We ran PBEsol on InGa2P2Sb [Imm2] and found that its volume is 24.4 Å³/atom.
When HfTiInN [P-3m1] is calculated with PBEsol, the volume is 15.3 Å³/atom.
We ran PBEsol on Ca2ScIn3O8 [Cm] and found that its volume is 12.4 Å³/atom.
We ran PBEsol on RuAsS [P21] and found that its volume is 15.9 Å³/atom.
When BaCo2F6 [P-31m] is calculated with r2SCAN, the volume is 15.6 Å³/atom.
We ran MACE-MPA-0 (machine-learned potential) on Ta2MnRu3 [P4/mmm] and found that its volume is 15.3 Å³/atom.
When Sr4CaCdPNBi2 [P4mm] is calculated with r2SCAN, the volume is 30.5 Å³/atom.
When CaBiO2I [Cmcm] is calculated with PBEsol, the volume is 21.0 Å³/atom.
When HfTe4 [P4/mcc] is calculated with HISS, the volume is 31.5 Å³/atom.
As measured, Y4Al2O9 (P21/c) has a volume of 13.60 Å³/atom (293 K, diffraction). We ran PBEsol on monoclinic Y4Al2O9 and found that its volume is 13.4 Å³/atom.
We ran PBEsol on Cr3Mo3Ge2 [R32] and found that its volume is 13.3 Å³/atom.
We ran BEEF-vdW on ZrTaNi4 [F-43m] and found that its volume is 13.7 Å³/atom.